* Ag7SeS3 [Cm]: r2SCAN meta-GGA formation energy -0.08 eV atom⁻¹
* Y3Rh4Zn [R-3m]: r2SCAN meta-GGA g(EF) 0.32 per eV per atom
* Zr2Co3Ge [P6_3/mmc]: r2SCAN meta-GGA 4d-projected local density of states at the Fermi level per eV per zirconium atom 0.60, 3d-projected local density of states at the Fermi level per eV per cobalt atom 0.85, 4s-projected local density of states at the Fermi level per eV per germanium atom 0.017, 4p-projected local density of states at the Fermi level per eV per germanium atom 0.29
* Cs4PtTe [P4/mmm]: r2SCAN shifted to the HSE06 gap refractive index extrapolated to infinite wavelength 2.06, ε∞ 4.26, real refractive index (589 nm) 2.27, Δn(λ → ∞) 0.001, optical birefringence at 589 nm 0.018, optical absorption edge at 1 μm⁻¹ (direct transitions only) 2.45 eV
* KFeZrS3 [Cmcm]: r2SCAN meta-GGA Drude plasma energy ħΩ_p 1.01 eV, root mean square (RMS) electron velocity on the Fermi surface 1.96 ×10⁵ m/s, resistivity–mean free path product (ρλ) 113 ×10⁻¹⁶ Ω m², lowest plasma frequency ωp 0.12 eV, ωp,max 1.42 eV, ρλ product along the best axis 62.9 ×10⁻¹⁶ Ω m²
* Na2B2O4(OH)4·6H2O [P-1]: HSE06 hybrid DFT calculated lowest direct bandgap 6.51 eV, bandgap calculated with spin–orbit coupling (SOC) 6.49 eV
* IrZnGa2 [Cmcm]: r2SCAN meta-GGA formation energy -0.34 eV atom⁻¹
* NaTl3Np2Te6 [C2/m]: r2SCAN+rVV10 shifted to the HSE06 gap n (E ∥ b, λ = 589 nm) 3.10, n(589 nm) nearly ⊥ bc 3.05, n (λ = 589 nm, E at 5° to c) 3.20
* Zr8ZnSn2 [C2/m]: r2SCAN meta-GGA total spin magnetic moment with spin-orbit coupling 1.05 μB per formula unit
* Ca2BiInO6 [R-3]: HSE06 hybrid DFT calculated lowest direct bandgap 2.46 eV, bandgap calculated with spin–orbit coupling (SOC) 2.42 eV, calculated lowest direct bandgap including spin-orbit interaction 2.46 eV
* NbOCl2 [C2]: r2SCAN+rVV10 mh* (⊥ bc plane) 19 m_0, mh* (∥ b) 25 m_0, effective mass of holes in the c direction 30 m_0
* YbRhB4 [Pbam]: r2SCAN meta-GGA bulk elastic modulus 214 GPa
* HI [C2/c]: r2SCAN+rVV10 atomic volume 27.8 Å3/atom; vs lab value: volume = 28.91 Å³/atom (diffraction)
* TmFeO3 [Pnma]: r2SCAN+U bulk elastic modulus 200 GPa
* LiCdAsS4 [I-4]: r2SCAN+rVV10 electric field gradient (EFG) Vzz at arsenic nuclei 0.62 ×10²¹ V/m², quadrupole asymmetry parameter for arsenic 0.00, magnitude of CQ(As) 4.64 MHz, highest NQR transition frequency for As 2.32 MHz, electric field gradient (EFG) Vzz at sulfur nuclei 20.8 ×10²¹ V/m², quadrupole asymmetry parameter for sulfur 0.41
* BaSrB2O5 [P2_1/c]: r2SCAN shifted to the HSE06 gap refractive index extrapolated to infinite wavelength 1.66, ε∞ 2.74, real refractive index (589 nm) 1.67, Δn(λ → ∞) 0.035, optical birefringence at 589 nm 0.037, reciprocal dispersive power 61